Simulation summary

Task: estimate the GFN1-xTB (tight binding) result for Nb2WSnSe8 (Imm2) (remark: doubtful: it relaxed to a cell whose proportions differ from the given one's by over 8%).
Answer: average volume per atom 20.2 Å^3/atom

Q: What does r2SCAN give for Ge5Si (Imm2) (+1.5% biaxial strain in the (001) plane)?
A: The average volume per atom is 22.7 Å^3/atom.

Q: What does PBE+D3(BJ) give for InGa3Se4 (Cm)?
A: The average volume per atom is 25.7 Å^3/atom.

Measurements on unstrained BN (F-43m) find a volume of 5.91 Å³/atom (diffraction).
Q: What does PBE+D3(BJ) give for w-BN (P63mc) (+1.5% biaxial strain in the (0001) plane)?
A: The average volume per atom is 6.0 Å^3/atom.